| Crystal | Symmetry | Case | Functional | Remark | Volume [A^3/atom] | lab value |
|---|---|---|---|---|---|---|
| CoIrRuTa | Pmmm | - | r2SCAN | - | 13.8 | - |
| CdNiLa2Sb4 | P-4m2 | - | PBEsol | - | 25.0 | - |
| Zn3HgSeSTe2 | Cm | - | PBE | - | 27.2 | - |
| Co7TbO12 | Im-3 | - | PBE+U | - | 9.2 | - |
| FeCo | Cmmm | external pressure of 6 GPa | PET-OMat-S (machine-learned potential) | - | 11.0 | FeCo (Pm-3m) at ambient pressure: volume 11.66 Å³/atom (diffraction) |
| Ti2NbZrSi4 | Pmmm | external pressure of 2.5 GPa | r2SCAN | - | 15.4 | - |
| ordered In0.75Ga0.25Se | P3m1 | -0.5% [1-100] uniaxial strain | PBE+D3(BJ) | - | 28.1 | - |
| Pt3Fe | Cmmm | - | PET-OMat-S (machine-learned potential) | - | 14.9 | Pt3Fe (Pm-3m): volume 14.42 Å³/atom (diffraction) |
| body-centered cubic Nb | - | - | PBEsol | - | 17.5 | volume 18.07 Å³/atom (diffraction) |
| ScInO3 | R3c | - | LDA | - | 11.9 | - |
| NbTaK2O6 | P4mm | - | PBE | - | 13.2 | - |
| CoNbS4 | P-6m2 | - | PBE+D3(BJ) | - | 17.1 | - |
| ordered Sn0.5Ge0.5O2 | Cmmm | - | LDA | - | 10.5 | - |
| CoFeO2 | P3m1 | -1.5% [0001] uniaxial strain | MACE-MPA-0 (machine-learned potential) | - | 10.6 | - |
| AlInS3 | P63/mmc | -1% [11-20] uniaxial strain | SevenNet-l3i5 (machine-learned potential) | - | 21.2 | - |
| R-phase FeBiO3 | - | +0.5% [11-20] uniaxial strain | MACE-MPA-0 (machine-learned potential) | not the ground state | 13.2 | unstrained FeBiO3 (R3c): volume 12.40 Å³/atom (10 K, diffraction) |
| Ni6As2P | P-6 | ε_biax = +1.5% in the (0001) plane | SevenNet-l3i5 (machine-learned potential) | - | 12.1 | - |
| NiSe | P4/nmm | - | r²SCAN+rVV10 | - | 17.6 | NiSe (P63/mmc): volume 15.51 Å³/atom (diffraction) |
| Zn5Ge3O8 | Cm | - | rVV10 | - | 14.7 | - |
| InCuO | Aem2 | -1.5% uniaxial strain along [100] | PBEsol | - | 16.5 | - |
| AlRuLa2O6 | P4/mmm | external pressure of 8 GPa | PET-OMAD-S (machine-learned potential) | - | 11.1 | - |
| Al2TlKF8 | Cmmm | - | PBEsol | - | 13.4 | - |
| HfMg4SiO8 | C2/m | +2% [010] uniaxial strain | PET-OMAD-S (machine-learned potential) | - | 10.8 | - |
| ordered AlP0.8As0.2 | Imm2 | -2% [100] uniaxial strain | WC | - | 21.0 | - |